First-principles data

GGA-PBEsol run on Li2InSn (Fm-3m), pressurized to 2 GPa finished: isotropic shear modulus μ (Hill approximation) = 21.86 GPa, Young's modulus (Voigt–Reuss–Hill average) = 57.00 GPa, elastic stiffness c11 = 60.00 GPa, elastic stiffness c12 = 42.56 GPa, elastic stiffness c44 = 39.73 GPa, Hill-averaged Poisson ratio = 0.304
revPBE run on 3C-SiC, (001)-plane biaxial strain: +1.5% (remark: without LO-TO splitting) finished: highest Γ-point phonon frequency = 748 cm-1; vs experiment: unstrained SiC (3C (zinc blende), F-43m): highest zone-centre phonon 797.5 cm⁻¹ (292 K, FTIR reflectance)
GGA-PBE run on ScLuO3 (R32) finished: me* = 2.76 mₑ
GGA-PBEsol run on Ag2Cd (I4/mmm), (001)-plane biaxial strain: +1.5% finished: average volume per atom = 18 A^3/atom
GGA-PBEsol run on WS3 (Cmcm) finished: electronic density of states near the Fermi level (within about 0.2 eV) = 0.342 states/eV per atom
SCAN run on Ga2NP (P3m1), +2% biaxial strain in the (0001) plane finished: theoretical VBM–CBM gap = 0.0 eV
SevenNet-l3i5 (machine-learned potential) run on ZrSi3O8 (C2/m) finished: average volume per atom = 9 A^3/atom
GGA-PBEsol run on HfZrGe2O8 (I-4m2), biaxially strained by -4.5% in the (001) plane, cell otherwise fixed finished: static k value = 14
r2SCAN meta-GGA run on Ba2AgSb (Fm-3m) (remark: without LO-TO splitting) finished: highest Γ-point phonon frequency = 91 cm-1
PET-OMat-S (machine-learned potential) run on ScIn3B2N6 (Cm) (remark: without LO-TO splitting) finished: highest Γ-point phonon frequency = 947 cm-1
TPSS run on NiBr2, isolated sheet, in the NiCl2 lattice finished: IP = 5.7 eV
MACE-MPA-0 (machine-learned potential) run on RbVCl3 (P63/mmc) finished: lowest q = 0 optical phonon frequency ν_opt (minus sign if imaginary) = 19.12 cm-1
PBE+D3 run on PbSn2C3 (P3m1), uniaxial strain ε = -3% along [0001] finished: average volume per atom = 17 A^3/atom
PET-MAD-S 1.6 (machine-learned potential) run on LiPt2Sn (Fm-3m) finished: average volume per atom = 16 A^3/atom
SevenNet-l3i5 (machine-learned potential) run on In2GeSiO7 (Cm), (010)-plane biaxial strain: +1% finished: average volume per atom = 13 A^3/atom
GGA-PBE run on ZrTiN2 (P4/mmm), uniaxial strain ε = +1% along [001] finished: mean strain normal to the load axis = -0.199 %
HSE06@PBE run on Bi2Sb2SeTe5 (Cm) finished: theoretical VBM–CBM gap = 0.3 eV
RPBE run on B2NP (P3m1) finished: hole conductivity effective mass (directional harmonic mean) = 0.332 mₑ, isotropic shear modulus μ (Hill approximation) = 181.1 GPa, Young's modulus (Voigt–Reuss–Hill average) = 419.1 GPa, elastic stiffness c11 = 426.6 GPa, elastic stiffness c12 = 87.89 GPa
GGA-PBE run on BaPbO3 (Imma), (001)-plane biaxial strain: +0.8% finished: distance from O to its farthest first-shell neighbor = 2.229 angstrom, εzz (z normal to the (001) plane) = -0.561 %
PET-OMat-S+D3(BJ) (machine-learned potential) run on TaNbSb2 (C2) finished: average volume per atom = 21 A^3/atom
SevenNet-0 (machine-learned potential) run on FePO4 (Cmcm) (remark: not the ground state) finished: average volume per atom = 11 A^3/atom; vs experiment: FePO4 (P3121): volume 13.73 Å³/atom (diffraction)
DFT-LDA run on AlGaO3 (R3c), (0001)-plane biaxial strain: +3.6% finished: εzz (z normal to the (0001) plane) = -2.235 %
r2SCAN meta-GGA run on RbCl (Fm-3m), in the KCl lattice finished: me* = 0.40 mₑ; vs experiment: unstrained RbCl (Fm-3m): electron mass 1.03 m_e (polaron mass, cyclotron resonance)
GGA-PBE run on WN2 (P-6m2) finished: static k value = 14